## Nb5Rh intermetallic (P2/m)
WC results
density of states within about 0.4 eV of the Fermi level: 0.872 states/eV per atom

## CaMn2Bi2 intermetallic (P2_1/m)
r²SCAN+rVV10 results
remark: not the ground state
density of states within about 0.4 eV of the Fermi level: 0.391 states/eV per atom
spin polarisation near the Fermi level: 18.53 %
largest spin moment on one atom: 4.339 μB
experimental value: CaMn2Bi2 (trigonal CaAl2Si2-type, P-3m1): ordered moment = 3.85 μB (for Mn, neutron diffraction)

## cadmium mercury telluride (Cd2HgTe3) (Pmn2_1)
r²SCAN+D3(BJ)-ATM results
volume: 34.8 Å³/atom

## Fe7Rh intermetallic (Im-3m), manganese-for-rhodium substitution (Mn_Rh), 1 in 4
DFT-PBEsol results
lattice constant a: 5.663 Å
mean distance from the doped site to its 8 nearest neighbours: 2.401 Å
change in volume per atom: -1.868 %

## Cs2PdH2 (Pnnm), (001) surface, 10.8 Å film
optB88-vdW results
remark: doubtful: it includes the strain energy of another functional's geometry
surface energy: 0.29 J/m2

## Ag6InAl intermetallic (R-3), (11-20) facet, 7.6 Å film
r²SCAN+SOC results
surface energy: 0.88 J/m2

## Ca2Pd (P31m), Zn substituting for Pd (site 2 of 2), 1 in 9
DFT (r2SCAN) results
lattice constant a: 8.002 Å
lattice constant c: 4.425 Å
mean distance from the doped site to its 9 nearest neighbours: 3.259 Å
change in volume per atom: 1.396 %

## tantalum rhodium silicide (TaRhSi) (Pnma), silver-for-rhodium substitution (Ag_Rh), 25% Ag
DFT (LDA) results
density of states within about 0.4 eV of the Fermi level: 0.462 states/eV per atom

## Rh2Pt intermetallic (Pnma)
AM05 results
density of states within about 0.4 eV of the Fermi level: 1.579 states/eV per atom

## cesium palladium sulfide (Cs2PdS2) (Immm)
DFT (LDA) results
transverse speed of sound in a polycrystal: 1.719 km/s
elastic Debye temperature: 191.9 K

## tungsten molybdenum silicide (WMoSi2) (P4mm), (110) facet, 6.7 Å film
hybrid DFT (HSE06) results
calculated band gap: 0.00 eV

## IrZn8 (I4/mmm), (100) surface, 4.1 Å film
DFT-PBEsol results
calculated band gap: 0.00 eV